DFT results

1. AgCu₈ intermetallic (space group #162): TM (remark: doubtful: the k-mesh, or the interpolation on it, may be too coarse) density of states within about 0.2 eV of the Fermi level 0.270 states/eV per atom
2. 1T-NbSe2 (space group P-3m1), -2.4% uniaxial strain along [1-100]: DFT-LDA density of states within about 0.2 eV of the Fermi level 0.580 states/eV per atom, mean Fermi velocity 4.714 10⁵ m/s
3. Au₃O₆P (space group #65): HSE06 hybrid DFT (remark: doubtful) density of states within about 0.2 eV of the Fermi level 0.142 states/eV per atom
4. Hf₃Mn₂Pd intermetallic (space group #123): optB88-vdW density of states within about 0.2 eV of the Fermi level 0.452 states/eV per atom
5. VTi2S2Se4 (space group P3m1): rev-vdW-DF2 density of states within about 0.2 eV of the Fermi level 0.409 states/eV per atom, spin polarisation near the Fermi level -38.60 %, largest spin moment on one atom 0.654 μB
6. GeNi₂Pd₂Si (space group #99): DFT-LDA density of states within about 0.2 eV of the Fermi level 0.154 states/eV per atom
7. Ta₃CoBi intermetallic (space group #11): SG4 density of states within about 0.2 eV of the Fermi level 0.674 states/eV per atom
8. Ti₂Nb₂Ge₃ (titanium niobium germanide) (space group #166): GGA-PBEsol density of states within about 0.2 eV of the Fermi level 0.435 states/eV per atom
9. PdCu intermetallic (space group #166), under 9 GPa: rSCAN density of states within about 0.2 eV of the Fermi level 0.424 states/eV per atom, mean Fermi velocity 6.836 10⁵ m/s
10. Ti₂Te (titanium telluride) (space group #63): AM05 density of states within about 0.2 eV of the Fermi level 0.874 states/eV per atom
11. Mo₂S₂Se₄Ta (space group #156): r²SCAN-L density of states within about 0.2 eV of the Fermi level 0.305 states/eV per atom
12. Mg2NiCd (space group Fm-3m), on the lattice of Mg2NiCu: AM05 density of states within about 0.2 eV of the Fermi level 0.347 states/eV per atom, mean Fermi velocity 9.109 10⁵ m/s, largest spin moment on one atom 0.000 μB
13. UIr2 (space group Fd-3m): WC density of states within about 0.2 eV of the Fermi level 1.588 states/eV per atom, spin polarisation near the Fermi level 39.84 %, largest spin moment on one atom 1.151 μB
14. RuAuP (space group F-43m): r2SCAN meta-GGA density of states within about 0.2 eV of the Fermi level 0.537 states/eV per atom, mean Fermi velocity 4.779 10⁵ m/s, shear modulus (Hill average) 35.84 GPa, Young's modulus (Hill average) 101.3 GPa, elastic constant C11 262.0 GPa, elastic constant C12 163.0 GPa
15. Au₂CdZn intermetallic (space group #139): LDA (VWN) density of states within about 0.2 eV of the Fermi level 0.251 states/eV per atom, mean Fermi velocity 14.27 10⁵ m/s
16. S₂Se₂SnW (space group #164): DFT-LDA density of states within about 0.2 eV of the Fermi level 0.256 states/eV per atom
17. Ca₆AlSnO₂ (calcium aluminum tin oxide) (space group #225), -1.5% (001) biaxial strain: vdW-DF density of states within about 0.2 eV of the Fermi level 0.557 states/eV per atom
18. NaCl-type mercuric oxide, under 16 GPa: MS1 density of states within about 0.2 eV of the Fermi level 0.350 states/eV per atom, mean Fermi velocity 3.429 10⁵ m/s
19. LiLaPt₂Al₂ intermetallic (space group #164): AM05 density of states within about 0.2 eV of the Fermi level 0.640 states/eV per atom
20. HfTiRh₆ intermetallic (space group #123): r²SCAN+SOC density of states within about 0.2 eV of the Fermi level 0.855 states/eV per atom
21. SSiTe (space group #10): HSE06 hybrid DFT density of states within about 0.2 eV of the Fermi level 0.120 states/eV per atom
22. HfTiVSe₆ (hafnium titanium vanadium selenide) (space group #156): vdW-DF-C09 density of states within about 0.2 eV of the Fermi level 0.358 states/eV per atom, spin polarisation near the Fermi level 51.18 %, largest spin moment on one atom 1.250 μB
23. Ba₃BiAs₄ (barium bismuth arsenide) (space group #71), +2.25% [001] uniaxial strain, lateral dimensions fixed: BEEF-vdW (remark: doubtful) density of states within about 0.2 eV of the Fermi level 0.356 states/eV per atom
24. dibarium ferrite (Ba₂Fe₂O₅) (space group #123): r²SCAN-L (remark: not the ground state) density of states within about 0.2 eV of the Fermi level 0.469 states/eV per atom, spin polarisation near the Fermi level -58.95 %, largest spin moment on one atom 3.494 μB [experimental value: BaFeO2.5 (monoclinic vacancy-ordered perovskite, P21/c): ordered moment 4.2 μB (for Fe, 300 K, neutron powder diffraction)]